First-principles data

| formula | space group | case | method | result | experiment |
|---|---|---|---|---|---|
| Co2NbIn | Fm-3m | - | r2SCAN | incompressibility 182 GPa | - |
| ZrRh2SnSb2 | P-4m2 | - | r2SCAN+rVV10 | rigidity modulus 40 GPa; modulus of elasticity 110 GPa | - |
| K$_4$Na$_4$Tl$_3$InAl$_4$F$_{24}$ | P-43m | - | r2SCAN+rVV10 | net magnetization 0.0 Bohr magnetons per atom | - |
| Sc$_3$Ni$_6$Si$_2$ | Im-3m | - | PBEsol | incompressibility 148 GPa | - |
| Ba$_7$Sc$_6$Al$_2$O$_{19}$ | P6$_3$/mmc | - | HSE06 | calculated direct band gap 3.82 eV | - |
| CoP | P21/c | - | r2SCAN | enthalpy of formation -0.4 eV per atom | CoP (Pnma): formation enthalpy = -35 kcal/mol (298 K) |
| BaCu$_6$Si$_2$ | Cmcm | (113) surface plane | r2SCAN | surface energy σ 1.1 J/m2 | - |
| RbAgZrSeS$_2$ | P2$_1$/m | - | r2SCAN | density 4.62 g/cm³; E$_{compound}$ − E$_{competing}$ phases -19 meV/atom; cohesive energy E$_c$ 4.33 eV per atom | - |
| Sr6MgFe2WO14 | C2 | - | r2SCAN+U | density 5.74 g/cm³; E$_{compound}$ − E$_{competing}$ phases 8 meV/atom | - |
| VW | Fd-3m | - | r2SCAN | rigidity modulus 65 GPa; modulus of elasticity 179 GPa | - |
| MnRh$_2$Zn | Fm-3m | elements: metals | r2SCAN | lowest formation energy of an A$_B$ + B$_A$ antisite defect pair 0.29 eV | - |
| Ge$_6$Si$_{11}$ | R-3m | - | HSE06 | net magnetization 0.0 Bohr magnetons per atom | - |
| SiO2 | C2/m | - | HSE06 | calculated E$_{gap}$ 7.3 eV | SiO2 (phase not stated): band gap = 9.0 eV (indirect) |
| Li$_5$CoN$_3$ | C222$_1$ | - | r2SCAN | largest atom-resolved magnetic moment 2.50 μB; net magnetization 0.00 T; energy of the lowest non-ferromagnetic order relative to the ferromagnetic state -292 meV per magnetic atom | - |
| Li$_2$Ca$_2$Sn$_2$Te$_5$ | P-3m1 | - | r2SCAN | rigidity modulus 24 GPa; modulus of elasticity 60 GPa | - |
| ZnGaGeAs$_3$ | C222$_1$ | - | G0W0 with spin-orbit coupling | calculated E$_{gap}$ 1.1 eV | - |
| Sr$_3$IrO$_6$ | R-3 | - | r2SCAN+rVV10 | rigidity modulus 33 GPa; modulus of elasticity 90 GPa | - |
| TiTaCN | P6$_3$mc | (10-10) surface plane | r2SCAN | surface energy σ 2.4 J/m2 | - |
| Li$_4$Ta$_3$NbO$_{12}$ | R3 | - | HSE06 | calculated E$_{gap}$ 5.2 eV | LiNb0.25Ta0.75O3 (alloy, R3c): band gap = 4.18 eV (diffuse reflectance) |
| WSe2 | P63/mmc | (0001) surface | r2SCAN+rVV10 | ionization potential 5.2 eV | ionisation energy = 5.3 eV ((0001) face, photoemission) |
| AcSBr | P2$_1$/c | - | r2SCAN+rVV10 | rigidity modulus 15 GPa; modulus of elasticity 39 GPa | - |
| RhIrSi$_2$ | P2$_1$/m | - | r2SCAN | density 10.52 g/cm³; E$_{compound}$ − E$_{competing}$ phases -5 meV/atom; cohesive energy E$_c$ 6.26 eV per atom; DOS at E$_F$ 0.35 per eV per atom | - |
| ordered In$_{0.5}$Ga$_{1.5}$S$_3$ | Pc | - | r2SCAN+rVV10 | rigidity modulus 23 GPa; modulus of elasticity 57 GPa | - |
| Zn$_{15}$Ni$_{13}$Co$_2$O$_{30}$(OH)$_2$ | Cm | - | r2SCAN+U | rigidity modulus 77 GPa; modulus of elasticity 204 GPa | - |